{"compound": "ReMo2 (001)", "space_group": "Fmmm", "system": "19.9 Å film", "method": "revPBE", "density of states within about 0.2 eV of the Fermi level [states/eV per atom]": 0.997}
{"compound": "WC-type tantalum mononitride", "system": "neutral Ta vacancy, 36-atom cell, N-rich", "method": "rev-vdW-DF2", "remark": "doubtful: it includes the strain energy of another functional's geometry", "defect formation energy [eV]": 0.74}
{"compound": "CuTa (11-20)", "space_group": "R-3m", "system": "5.5 Å film", "method": "DFT-PBEsol", "work function [eV]": 3.74}
{"compound": "YNbO4", "space_group": "P2/c", "method": "DFT (r2SCAN)", "hole mass (harmonic mean over directions) [m_e]": 1.776}
{"compound": "HgCd5S3Te3", "space_group": "P3m1", "system": "Te-site Bi (site 2 of 3), 1 in 9", "method": "DFT-PBE", "remark": "doubtful: the moment doesn't fit the electron count, so bands are partly filled on this k-mesh", "net spin moment of the cell [μB]": 0.687, "largest spin moment on one atom [μB]": 0.265}
{"compound": "MoWN2", "space_group": "P3m1", "method": "DFT-PBEsol", "density of states within about 0.4 eV of the Fermi level [states/eV per atom]": 0.359}
{"compound": "SnMgP2", "space_group": "P3m1", "system": "P-site O (next to 1 Mg and 3 Sn), 1 in 18", "method": "HSE06+D3(BJ)", "computed gap between filled and empty levels [eV]": 0.000, "net spin moment of the cell [μB]": 1, "largest spin moment on one atom [μB]": 0.060}
{"compound": "HfSnS4", "space_group": "C2/m", "method": "PET-OMat-S (machine-learned potential)", "remark": "doubtful: it includes the strain energy of another functional's geometry", "energy of formation [eV per atom]": -0.92}
{"compound": "MoWSn2S8", "space_group": "Pmm2", "system": "Sn-site Ga (site 1 of 2), 1 in 4", "method": "rVV10", "density of states within about 0.4 eV of the Fermi level [states/eV per atom]": 0.381}
{"compound": "Sn2ZnNi (10-10)", "space_group": "P-3m1", "system": "14.7 Å film", "method": "DFT-PBE", "surface energy [J/m²]": 0.74}
{"compound": "WSTe", "space_group": "R3m", "method": "rev-vdW-DF2", "volume [Å³ per atom]": 21.6}
{"compound": "Cd2SeTe", "space_group": "R3m", "system": "Te-site Sb, under -2.4% of biaxial strain in the (0001) plane ({111} on the underlying cubic axes), 1 in 7", "method": "DFT-PBEsol", "lattice constant a [Å]": 4.343, "mean distance from the doped site to its 4 nearest neighbours [Å]": 2.711, "change in volume per atom [%]": 0.362}
{"compound": "Al2Ga2In2Sb5As", "space_group": "P3m1", "system": "far pair", "method": "MACE-MPA-0+D3(BJ) (machine-learned potential)", "interaction energy of the pair (negative for attraction) [eV]": -0.227}
{"compound": "Ni4CoFe5", "space_group": "P2/m", "method": "DFT-PBEsol", "net moment [μB per atom]": 1.63}
{"compound": "B1 hafnium monocarbide", "method": "DFT-PBE", "lattice constant a [Å]": 4.647, "density [g/cm³]": 12.61, "mean distance to the nearest neighbour [Å]": 2.324, "shortest distance between two atoms [Å]": 2.324, "experiment": "a = 4.64 Å, density = 12.3 g/cm³ (rocksalt, 298 K)"}
{"compound": "Si2CGe", "space_group": "P3m1", "system": "neutral C-on-Si antisite (3-fold site), 36-atom cell, from the pure elements", "method": "DFT-PBEsol", "remark": "doubtful", "defect formation energy [eV]": 3.93}
{"compound": "lanthanum yttrium oxide (LaYO3)", "space_group": "P3m1", "system": "(11-20) surface, 7.6 Å film", "method": "optB88-vdW", "computed band gap [eV]": 2.74}
{"compound": "CaSbAsO6", "space_group": "P312", "system": "neutral Cu interstitial defect, 27-atom cell, from the pure elements", "method": "DFT-PBE", "remark": "doubtful: it includes the strain energy of another functional's geometry", "defect formation energy [eV]": 3.24}
{"compound": "Zn2Mg3O5", "system": "(100)-oriented film, about 13 Å thick ({211} on the underlying cubic axes), with Cu for the outermost Zn", "method": "DFT-PBEsol", "density of states within about 0.2 eV of the Fermi level [states/eV per atom]": 0.309, "spin polarisation near the Fermi level [%]": -83.50, "largest spin moment on one atom [μB]": 0.359}
{"compound": "Ge3Si3N8", "space_group": "Cc", "method": "MACE-MPA-0 (machine-learned potential)", "energy of formation [eV per atom]": -0.63}
{"compound": "TiCo6Si6", "space_group": "P6/mmm", "method": "DFT-PBEsol", "density [g/cm³]": 6.399, "mean distance to the nearest neighbour [Å]": 2.338, "lattice constant a [Å]": 4.805, "lattice constant c [Å]": 7.398, "mean distance from Si to its 6 nearest neighbours [Å]": 2.366}
{"compound": "HCdOCl", "space_group": "P63mc", "system": "N substituting for O, 1 in 8", "method": "DFT (r2SCAN)", "net spin moment of the cell [μB]": 1}
{"compound": "InGa3PBi2Sb", "space_group": "Cm", "method": "PET-OMAD-S (machine-learned potential)", "bulk modulus [GPa]": 47}
{"compound": "SnMg3", "space_group": "P6_3/mmc", "system": "neutral Sn vacancy, 24-atom cell, Sn-rich", "method": "DFT-PBEsol", "defect formation energy [eV]": 1.58}
{"compound": "Cu3InO2", "space_group": "P2", "method": "DFT-PBEsol", "lattice constant a [Å]": 4.651, "lattice constant b [Å]": 4.185, "lattice constant c [Å]": 9.545, "density [g/cm³]": 6.192, "mean distance to the nearest neighbour [Å]": 1.911, "β of the conventional cell [°]": 103.0}
{"compound": "Sn2CuAuNi4", "space_group": "R-3m", "system": "neutral Au-on-Ni antisite defect (next to 1 Au, 3 Cu, 6 Ni and 4 Sn), 32-atom cell", "method": "r2SCAN+rVV10", "density of states within about 0.4 eV of the Fermi level [states/eV per atom]": 0.457}
{"compound": "SnVTi2S4Se4", "system": "2D sheet", "method": "DFT-PBE", "net moment [μB per atom]": 0.09}
{"compound": "PbSO3", "space_group": "P21/m", "system": "(010) surface, 5.3 Å film", "method": "DFT (r2SCAN)", "ionization potential [eV]": 6.39}
{"compound": "LiH2OBr", "space_group": "Cmcm", "method": "DFT-PBEsol", "lattice constant a [Å]": 8.024, "lattice constant b [Å]": 7.865, "lattice constant c [Å]": 7.786, "experiment": "a = 8.062, b = 7.994, c = 7.946 Å (powder, diffraction, on the paper's own axes)"}
{"compound": "SnSrP", "space_group": "P4/nmm", "method": "RPBE+D3", "remark": "doubtful: it includes the strain energy of another functional's geometry", "energy of formation [eV per atom]": -0.75}
{"compound": "zinc(II) oxide (ZnO)", "space_group": "F-43m", "system": "(110) surface, 6.5 Å film", "method": "HSE06@PBE", "computed band gap [eV]": 3.02, "experiment": "bulk ZnO (zinc blende, F-43m): band gap = 3.27 eV"}
{"compound": "Mo8MnCoPt2Ni4", "space_group": "I4/mmm", "method": "DFT-PBEsol", "bulk modulus [GPa]": 275}